| compound | symmetry | experiment | method | result |
|---|---|---|---|---|
| HgAl2Br8 | C2/m, no. 12 | - | HSE06 | computed least direct gap 3.18 eV; computed band gap with spin-orbit coupling 3.14 eV; computed least direct gap with spin-orbit coupling 3.14 eV |
| Suzuki phase Li6MgBr8 | - | - | HSE06 | computed least direct gap 5.96 eV; computed band gap with spin-orbit coupling 5.77 eV; computed least direct gap with spin-orbit coupling 5.77 eV |
| K2Cu3FeF12 | P1, no. 1 | - | r2SCAN+U | computed least direct gap 1.11 eV |
| RbKCo2Br8 | P1, no. 1 | - | HSE06 | computed least direct gap 2.16 eV |
| K10Be4O9 | P-1 | - | HSE06 | computed least direct gap 4.15 eV; computed band gap with spin-orbit coupling 4.06 eV |
| Cd3ZnO4 | Cmmm, no. 65 | Cd3ZnO4 (alloy, Fm-3m): optical gap 2.8 eV | HSE06 | computed least direct gap 0.92 eV; computed band gap with spin-orbit coupling 0.91 eV; computed least direct gap with spin-orbit coupling 0.91 eV |
| BaRuZnH6 | P312 | - | HSE06 | computed least direct gap 2.35 eV; computed band gap with spin-orbit coupling 1.98 eV |
| C5H9CdClN2S3 | P-1, no. 2 | - | HSE06 | computed least direct gap 4.91 eV; computed band gap with spin-orbit coupling 4.90 eV |
| Ac3FeGa2O9 | P-3m1, no. 164 | - | r2SCAN+U | computed least direct gap 2.48 eV; computed band gap with spin-orbit coupling 2.43 eV |
| HgCd2NpO6 | R3, no. 146 | - | HSE06 | computed least direct gap 3.01 eV |
| Pb2V2O7 | P21/c | - | r2SCAN | computed least direct gap 3.17 eV; computed band gap with spin-orbit coupling 3.07 eV |
| MgV3O8 | Cm, no. 8 | - | HSE06 | computed least direct gap 1.94 eV |
| PaO(OH)Se | P21/m | - | HSE06 | computed least direct gap 1.29 eV; computed band gap with spin-orbit coupling 0.95 eV; computed least direct gap with spin-orbit coupling 1.01 eV |
| CsK3Ag2Sb2 | Pm, no. 6 | - | HSE06 | computed least direct gap 1.67 eV; computed band gap with spin-orbit coupling 1.55 eV; computed least direct gap with spin-orbit coupling 1.63 eV |
| Ba(SH)I | P6_3mc, no. 186 | - | HSE06 | computed least direct gap 4.92 eV; computed band gap with spin-orbit coupling 4.61 eV; computed least direct gap with spin-orbit coupling 4.80 eV |
| Ba2TiSe2S2 | I4/mmm | - | HSE06 | computed least direct gap 0.47 eV; computed band gap with spin-orbit coupling 0.38 eV; computed least direct gap with spin-orbit coupling 0.38 eV |
| Li12UN6 | R-3, no. 148 | - | HSE06 | computed least direct gap 2.88 eV; computed band gap with spin-orbit coupling 2.52 eV; computed least direct gap with spin-orbit coupling 2.80 eV |
| RbKCo2Cl8 | P-1, no. 2 | - | HSE06 | computed least direct gap 2.53 eV |
| ZnMo2O7 | P2_1, no. 4 | - | r2SCAN | computed least direct gap 3.82 eV |
| RbNaZrCl6 | P-31c, no. 163 | - | HSE06 | computed least direct gap 5.21 eV; computed band gap with spin-orbit coupling 5.17 eV |
| HgSnCl2 | R-3m, no. 166 | - | HSE06 | computed least direct gap 2.58 eV; computed band gap with spin-orbit coupling 1.95 eV; computed least direct gap with spin-orbit coupling 2.54 eV |
| BaCaGe | Pnma | - | HSE06 | computed least direct gap 0.67 eV; computed band gap with spin-orbit coupling 0.67 eV |
| SrNbH5 | Pnnm, no. 58 | - | r2SCAN | computed least direct gap 0.28 eV |
| Ag2HgRuF8 | P2/m, no. 10 | - | r2SCAN | computed least direct gap 0.74 eV; computed band gap with spin-orbit coupling 0.72 eV |